Y4Rh4PbSi3 (I4mm) was studied in HSE, where its lowest zone-centre optic mode frequency (negative when imaginary) equals 81.00 cm⁻¹.
Within HSE, ordered InSb0.5P0.5 (Cm) is found to have a computed energy band gap of 0.36 eV.
monoclinic arsenic(III) selenide ((010) plane strained biaxially by +2.25%, remaining dimensions unchanged) was studied in r2SCAN+D3(BJ), where its strain energy Es equals 6.115 meV atom⁻¹ and its avg. in-plane stress (+ = tension) equals 1.566 GPa.
Within B3LYP, Ca2Sc2O5 (P4/mmm) is found to have a computed smallest valence-to-conduction band gap at the same k-point of 4.192 eV.
PdNi2AgSn2 (Cmmm) was studied in HSE (remark: without LO-TO splitting), where its highest Γ-point phonon frequency equals 246 cm⁻¹.
ZrGe2O6 (P-31m) was studied in MACE-MPA-0 (machine-learned potential) (remark: without LO-TO splitting), where its highest Γ-point phonon frequency equals 706 cm⁻¹.
Within r2SCAN+rVV10, FeMn2CoAl2 (I4/mmm) is found to have an atomic volume of 12.8 Å3/atom.
Within HSE, lithium hexafluorogermanate (P-31m) is found to have a computed smallest valence-to-conduction band gap at the same k-point of 8.847 eV.
Within TPSS, MgZnSe2 (Pmn21) is found to have an enthalpy of formation of -0.97 eV atom⁻¹.
ordered ZnSe0.25S0.5Te0.25 (I-4) was studied in LDA, where its directional harmonic mean hole mass ⟨1/mh*⟩⁻¹ equals 0.285 m0.
ordered Hf1.5Zr0.5N (Amm2) was studied in optB86b-vdW, where its atomic volume equals 15.4 Å3/atom.
Within MACE-MPA-0 (machine-learned potential), calcium nitride (P63/mmc) is found to have an enthalpy of formation of -0.74 eV atom⁻¹. Measurements on Ca3N2 (Ia-3) find a formation enthalpy of -439.3 kJ/mol, or -0.9106 eV/atom (single crystal, 298 K).
Ba3PtAu2As3 (R32) was studied in HSE03, where its atomic volume equals 27.1 Å3/atom.
Within HSE, Cs2AcLaSeS3 (Pm) is found to have a computed energy band gap of 3.29 eV.
ScAuIn5 (P4/mmm) was studied in PET-OMAD-S (machine-learned potential) (remark: without LO-TO splitting), where its highest Γ-point phonon frequency equals 166 cm⁻¹.
CaZrPd2 (P4/mmm) was studied in PBEsol+SOC (remark: doubtful), where its density of states within about 0.2 eV of the Fermi energy equals 0.649 states/eV per atom.
Within r²SCAN, AgHg2GaTe4 (I-42m) is found to have an atomic volume of 33.0 Å3/atom.
Cd4Hg2S4TeSe (P1) (ε_biax = +4.5% in the (001) plane) was studied in LDA, where its strain energy Es equals 28.40 meV atom⁻¹ and its avg. in-plane stress (+ = tension) equals 3.809 GPa.
Within r²SCAN, K2GeF2Cl4 (I4/mmm) is found to have an atomic volume of 23.2 Å3/atom.
Within HISS, ZnGaAl (F-43m) is found to have a density of states within about 0.2 eV of the Fermi energy of 0.256 states/eV per atom and a ⟨vF⟩ of 13.44 10⁵ m/s.
Within LC-ωPBE, Ga2SeTe2 (Imm2) ((001) plane strained biaxially by +3%, remaining dimensions unchanged) is found to have a computed smallest valence-to-conduction band gap at the same k-point of 6.324 eV. In experiments on unstrained Ga2SeTe2 (defect zincblende, vacancies without long-range order, F-43m), the band gap is 1.27 eV (optical transmission and reflectance).
Within GGA-PBEsol, ordered Mg0.25Zn0.25Cd0.5Te (Cm) (remark: doubtful) is found to have a static relative permittivity of 10.7.
Within r2SCAN+rVV10, Na2TlInI4 (P2/m) (remark: doubtful: it includes the strain energy of another functional's geometry) is found to have an enthalpy of formation of -1.22 eV atom⁻¹.
ordered MgGe0.5Si0.5As2 (I-42m) was studied in PET-MAD-S 1.6 (machine-learned potential), where its lowest zone-centre optic mode frequency (negative when imaginary) equals 81.62 cm⁻¹.